Simulation summary

Li2MgSn6B16N16Se14 (P3) by r2SCAN+rVV10 → V/N 16.1 Å^3/atom
hexagonal Au3 Ca1 Cu1 Si4 Y3 (P6_3/mmc) by DFT (r2SCAN) → V/N 20.4 Å^3/atom
hexagonal Ag1 Ga2 Li1 O4 (P6_3/mmc) by DFT (r2SCAN) → V/N 10.3 Å^3/atom
HgZn3Be8Se12 (Cm) by r2SCANh → V/N 19.4 Å^3/atom
orthorhombic Mg4 Sb9 Sr9 (Pbam) by DFT (r2SCAN) → V/N 33.7 Å^3/atom
orthorhombic Ba1 In4 Ir1 (Pmma) by DFT (r2SCAN) → V/N 25.6 Å^3/atom [measured: volume 25.03 Å³/atom (273 K, diffraction)]
monoclinic Ca2 Ge1 Hf1 O6 (P2_1/c) by DFT (r2SCAN) → V/N 11.5 Å^3/atom
Ag5Sb4O12 (R3m) by DFT (r2SCAN) → V/N 13.4 Å^3/atom
monoclinic NbO(PO4) (P21/c) by DFT (r2SCAN) → V/N 14.3 Å^3/atom [measured: volume 14.10 Å³/atom (diffraction)]
rhombohedral Sc5Ti2B8C2H2 (R-3m) by DFT (r2SCAN) → V/N 10.0 Å^3/atom
monoclinic Bi2 Mg1 S4 (C2/m) by hybrid DFT (HSE06) → V/N 24.7 Å^3/atom
tetragonal Cu2 Ir1 Zn1 (P4/nmm) by DFT (r2SCAN) → V/N 12.7 Å^3/atom
Ti2PSe2 (R-3m) by DFT (r2SCAN) → V/N 19.9 Å^3/atom
orthorhombic Bi2 Mo3 O12 (Pbcn) by DFT (r2SCAN) → V/N 21.8 Å^3/atom [measured: Bi2 Mo3 O12 (P21/c): volume 14.13 Å³/atom (296 K, diffraction)]
CaTi2Nb4N10 (Cm) by DFT (r2SCAN) → V/N 12.2 Å^3/atom
rhombohedral K6 Mg1 O24 P6 Ta2 (R-3) by r2SCAN+rVV10 → V/N 15.2 Å^3/atom